Simulation summary

[GGA-PBE] Sc2InGaN4 (I4/mmm): bulk modulus = 185 GPa
[PBE0@PBE] MgZn2S3 (Cc), (010) surface, 17.2 Å film: theoretical band gap = 4.65 eV
[GGA-PBEsol] bcc Fe(001), slab thickness = 8.5 Å (remark: doubtful: it includes the strain energy of another functional's geometry): surface energy = 3.03 J/m²; vs measured: Fe (Im-3m): mean surface energy 2.1 J/m² (generally measured just below the melting point)
[GGA-PBEsol] In2Ga3AlSb6 (Pmm2, #25), Ge dopant on a Sb site (Ge_Sb) (site 2 of 4), site fraction 1/12 (remark: doubtful): substitution energy = 0.52 eV
[GGA-PBE] ScAlN2(110) (P4/mmm, #123), slab thickness = 4.3 Å: surface energy = 1.04 J/m²
[GGA-PBEsol] TiNiSi (F-43m), (110) surface, 3.9 Å film: ionization energy = 4.18 eV
[MACE-MPA-0 (machine-learned potential)] FeCo2Ni4 (R-3m, #166): lowest optical phonon at the zone centre (negative if imaginary) = 63.00 cm⁻¹
[r2SCAN+rVV10] InGaAsSb (R3m, #160): density of states within about 0.4 eV of the Fermi level = 0.073 states/eV per atom
[HSE06@PBE] rutile SnO2 (P42/mnm), (100) surface, 4.8 Å film: theoretical band gap = 3.21 eV; vs measured: bulk SnO2 (P42/mnm): band gap 3.6 eV (300 K, optical)
[PBE+D3] SnSiO4 (C2221, #20), neutral Si vacancy (V_Si), 24-atom simulation cell: net spin moment of the cell = 4 μB, largest spin moment on one atom = 0.639 μB
[HSE06@PBE] CdTeMoO6 (P-421m, #113), atomically thin sheet, 2 monolayers: ionization energy = 8.86 eV
[GGA-PBEsol] Sc3InAlN5 (I4mm), (110) surface, 4.4 Å film: ionization energy = 3.83 eV
[GGA-PBE] NaGeNO (Pca21), (100) surface, 14.0 Å film: ionization energy = 5.54 eV
[DFT-LDA] Cs2BiSbO4 (C2, #5) (remark: doubtful: it relaxed to a cell whose proportions differ from the given one's by over 8%): bulk modulus = 31 GPa
[PW91] WVSe2S2, sheet (remark: doubtful: it includes the strain energy of another functional's geometry): formation energy = -0.73 eV per atom
[PBE+D3(BJ)] HfZr2Se6 (P-1, #2), Bi dopant on a Hf site (Bi_Hf), site fraction 1/4: lattice constant a = 3.773 Å, lattice constant b = 5.995 Å, lattice constant c = 9.940 Å, mean distance from the doped site to its 6 nearest neighbours = 2.883 Å, change in volume per atom = 0.860 %
[SCAN] P-AuBr, atomically thin sheet, 3 monolayers: electron effective mass = 0.69 electron masses
[DFT-LDA] cubic ZrN(110), slab thickness = 9.6 Å: work function = 3.06 eV; vs measured: ZrN (Fm-3m): work function 3.9 eV
[r²SCAN] Y4P2Se2S (P-42m, #111) (remark: doubtful: it includes the strain energy of another functional's geometry): formation energy = -1.49 eV per atom
[rev-vdW-DF2] SnO (Pmn21): theoretical band gap = 1.43 eV; vs measured: SnO (P4/nmm): band gap 0.7 eV
[r²SCAN] HfO2(100) (P42/nmc, #137), slab thickness = 8.9 Å: mean distance to the nearest neighbour = 2.043 Å, distance between the film's outermost nuclei = 7.259 Å
[r2SCAN+D4] BiInSe3 (R3m, #160), atomically thin sheet, layer number N = 1 (remark: doubtful: it includes the strain energy of another functional's geometry): formation energy = -0.51 eV per atom
[PBE+D3(BJ)] GaTeCl (Pnnm): volume = 28.3 Å³ per atom; vs measured: volume 28.80 Å³/atom (diffraction)
[GGA-PBEsol] CoB (Pnma), (100) surface, 10.2 Å film: density of states at the Fermi level = 0.433 states/eV per atom
[r²SCAN] SnHfO4(100) (Cmmm, #65), slab thickness = 13.5 Å: ionization energy = 7.76 eV
[GGA-PBE] Sc2CN(110) (P4/mmm, #123), slab thickness = 6.9 Å: density of states within about 0.2 eV of the Fermi level = 0.532 states/eV per atom
[GGA-PBE] YSc2In2N5 (Immm, #71): lattice constant a = 3.301 Å, lattice constant b = 4.708 Å, lattice constant c = 16.47 Å
[PBE+D3(BJ)] MgZnSe2(11-20) (P3m1, #156), slab thickness = 10.4 Å (remark: doubtful: it includes the strain energy of another functional's geometry): surface energy = 0.54 J/m²
[GGA-PBE] rocksalt NiO(001), slab thickness = 6.1 Å (remark: not the ground state; doubtful: it includes the strain energy of another functional's geometry): surface energy = 0.41 J/m²
[WC] Ge5SiN8 (Pm, #6): theoretical widest gap near the Fermi level = 2.539 eV, theoretical gap between filled and empty levels = 2.539 eV
[HSE06@PBE] SiGe2N4 (Imma, #74): theoretical band gap = 3.60 eV
[DFT-LDA] t-ZrO2(100), slab thickness = 5.4 Å (remark: doubtful: it includes the strain energy of another functional's geometry): surface energy = 1.99 J/m²; vs measured: ZrO2 (tetragonal, P42/nmc): mean surface energy 0.9 J/m² (powder, nanostructure, surface enthalpy, nanocrystalline, area from XRD crystallite size, oxide melt solution calorimetry)